When TaWMo2 (F-43m) is calculated with DFT (r2SCAN), the formation energy is -0.10 eV/atom.

When CaCuSe2 (P4/mmm) is calculated with revPBE, the formation energy is -0.86 eV/atom.

We ran DFT (r2SCAN) on NaNGeO (R3m) (remark: doubtful) and found that its formation energy is -0.28 eV/atom.

We ran MACE-MPA-0 (machine-learned potential) on TiPdSi (titanium palladium silicide) (P4/nmm, no. 129) and found that its formation energy is -0.44 eV/atom.

We ran DFT (LDA) on Heusler SnNi₂Hf and found that its formation energy is -0.56 eV/atom.

When the V-Cd compound VCd₃ (I4/mmm, no. 139) is calculated with DFT-PBEsol, the formation energy is 0.30 eV/atom.

When TiHf₂C₂N (P3m1, no. 156) is calculated with DFT-PBEsol, the formation energy is -1.29 eV/atom.

When the La-Ga compound LaGa₂ (P6/mmm, no. 191) is calculated with PET-OMat-S (machine-learned potential), the formation energy is -0.70 eV/atom. Measurements on LaGa2 (P6/mmm) find a formation enthalpy of -207 kJ/mol (298.15 K, liquid gallium solution calorimetry).

When V₂MoB₆ (vanadium molybdenum boride) (R3̄m, no. 166) is calculated with DFT-PBEsol, the formation energy is -0.64 eV/atom.

We ran MACE-MPA-0 (machine-learned potential) on Ti₂RuC (titanium ruthenium carbide) (P6₃/mmc, no. 194) and found that its formation energy is -0.61 eV/atom.

We ran AM05 on Hf₂CN (R3m, no. 160) (remark: doubtful: it includes the strain energy of another functional's geometry) and found that its formation energy is -0.94 eV/atom.

We ran vdW-DF-cx on ZrPtSi (F-43m) and found that its formation energy is -1.03 eV/atom.

When scheelite-type WPbO₄ (I4₁/a, no. 88) is calculated with DFT (LDA), the formation energy is -2.22 eV/atom. In experiments on it, the formation enthalpy is -1121 kJ/mol, or -1.937 eV/atom (298 K, Kubaschewski's thermochemical tables).

We ran DFT (r2SCAN) on A15 Mo₃Si and found that its formation energy is -0.32 eV/atom. When it is measured, the formation enthalpy is -116.4 kJ/mol, or -0.3016 eV/atom (cubic).

We ran DFT-PBE on MoWN₂ (molybdenum tungsten nitride) (P6̄m2, no. 187) and found that its formation energy is -0.23 eV/atom.

When InBSb₂ (P4̄m2, no. 115) is calculated with PET-OMAD-S (machine-learned potential), the formation energy is 0.36 eV/atom.

When ScAlN₂ (scandium aluminum nitride) (R3̄m, no. 166) is calculated with DFT (LDA), the formation energy is -1.88 eV/atom.

We ran DFT (r2SCAN) on HfNbC₂ (hafnium niobium carbide) (P6̄m2, no. 187) and found that its formation energy is -0.27 eV/atom.

When the Ag-Cu-Sn compound AgCuSn₂ (Pmm2, no. 25) is calculated with DFT-PBEsol, the formation energy is 0.13 eV/atom.

When the Hf-Al compound HfAl₂ (P6/mmm, no. 191) is calculated with PW91, the formation energy is -0.34 eV/atom.

When CsInSe₂ (cesium indium selenide) (I4/mcm, no. 140) is calculated with DFT (LDA), the formation energy is -0.93 eV/atom.

We ran DFT-PBEsol on CsCl-type MgPd and found that its formation energy is -0.69 eV/atom.

When YAuGe (P63mc) is calculated with DFT-PBE, the formation energy is -0.86 eV/atom.

When Li5Mg3 (Cmmm) is calculated with PET-OMAD-S (machine-learned potential), the formation energy is -0.04 eV/atom.

We ran MACE-MPA-0 (machine-learned potential) on NaCl-type ZnSe and found that its formation energy is -0.43 eV/atom. In the lab, ZnSe (F-43m) shows a formation enthalpy of -163 kJ/mol.

We ran PET-OMAD-S (machine-learned potential) on zinc-blende CdSe (F-43m) and found that its formation energy is -0.57 eV/atom. In experiments on CdSe (P63mc), the formation enthalpy is -145.62 kJ/mol, or -0.7546 eV/atom.

When purple plague (Al₂Au) is calculated with DFT (r2SCAN), the formation energy is -0.48 eV/atom. In experiments on it, the formation enthalpy is -30.2 kcal/mol (298 K).

We ran DFT-PBEsol on AlIn₂P₂As (I4̄m2, no. 119) and found that its formation energy is -0.30 eV/atom.

We ran PET-OMAD-S (machine-learned potential) on YRh3C (Pm-3m) and found that its formation energy is -0.54 eV/atom.

When Ag2In (R-3m) is calculated with DFT-PBEsol, the formation energy is 0.02 eV/atom.

We ran DFT-PBE on AgAu2 (I4/mcm) and found that its formation energy is 0.19 eV/atom.

When the Ni-Ti compound NiTi₂ (P3̄m1, no. 164) is calculated with MACE-MPA-0 (machine-learned potential), the formation energy is -0.05 eV/atom. Experimentally, NiTi2 (Fd-3m) has a formation enthalpy of -75.8 kJ/mol (give or take 0.018, by solution calorimetry).